Calculated properties

r²SCAN predicts that CaIr4Y [F-43m] has a density of states at the Fermi level with spin-orbit coupling of 0.91 per eV per atom and a cohesive energy including spin-orbit coupling of 6.01 eV/atom.
r²SCAN predicts that IrLa2Zn2 [C2/m] has a n(La 5d) per atom summed over filled states of 2.4, a centre of gravity of the occupied La 5d states with respect to the Fermi energy of -2.14 eV, a n(La 4f) per atom summed over filled states of 0.2, a centre of gravity of the occupied La 4f states with respect to the Fermi energy of -1.83 eV, a n(Ir 5d) per atom summed over filled states of 8.2 and a centre of gravity of the occupied Ir 5d states with respect to the Fermi energy of -2.59 eV.
r²SCAN predicts that Ba3O6RhSc [R-3c] has an ab-plane effective electron mass of 4.3 m_0 and a conduction-band effective mass along c of 2.4 m_0.
r²SCAN predicts that Ag6F8Sr [R-3] has a distance to the convex hull of 58 meV/atom, a cohesive energy of the solid of 3.45 eV/atom and a density of 6.28 g/cm^3.
r²SCAN predicts that Al10Mn2Y [Cmcm] has a DOS at the Fermi level of 0.37 per eV per atom.
r2SCAN+rVV10 predicts that C6H9NO7S [P-1] has an atomic volume of 10.1 Å3/atom. In the lab, it shows a volume of 10.75 Å³/atom (93 K, diffraction).
r²SCAN gives LT-GeTbTi a wavelength of the dip in R(λ) of 740 nm and a reflectance at the dip of 42 %.
r²SCAN gives O5SeSr2 [I4mm] an average atomic basin volume of strontium from Bader analysis of 17.3 Å^3, an average atomic basin volume of selenium from Bader analysis of 7.9 Å^3 and an average atomic basin volume of oxygen from Bader analysis of 15.0 Å^3.
r²SCAN gives Ag9Bi2Ca [R-3m] a CIE 1976 lightness of 86, a color coordinate a* of -2, a color parameter b* of 14 and a CIELAB chroma of 14.
r2SCAN+rVV10 predicts that Tl3Bi2CrS6 [C2/m] has a magnetic moment per atom of 0.00 μ_B/atom.
HSE06 gives Au2Cs3O4 [C2] a calculated energy band gap of 2.89 eV.
r2SCAN+U gives Ru-1212 (Ru-1212) [P4/mbm] a formation enthalpy of -2.20 eV/atom.
r²SCAN predicts that Au2BaIn5 [C2/m] has an elastic constant C44 of 27.9 GPa, an elastic constant C55 of 19.4 GPa, an elastic constant C66 of 23.4 GPa, an elastic constant C15 of 8.0 GPa, an elastic constant C25 of -2.8 GPa and an elastic constant C35 of -6.9 GPa.
r2SCAN+rVV10 predicts that Rb3Y2HfS6 [C2/m] has a ħω_p of 2.13 eV, a Fermi-surface rms average of vF of 3.57 ×10⁵ m/s, an electrical resistivity times electron MFP of 41.3 ×10⁻¹⁶ Ω m², a smallest intraband plasma frequency of 1.35 eV, a maximum Drude plasma frequency of 2.44 eV and a resistivity scaling figure of merit ρλ for the best axis of 31.9 ×10⁻¹⁶ Ω m².
r2SCAN + SOC predicts that CsKSSe [P3m1] has a VB spin splitting of 0.00 meV and a spin splitting of the conduction band of 0.00 meV.
r2SCAN+U+rVV10 gives RbMgVBr6 [C2] a hole effective mass at 4° from the normal to the bc plane of 10 m_0, a mh* (∥ b) of 12 m_0 and a hole mass 4° off the c-axis of 20 m_0.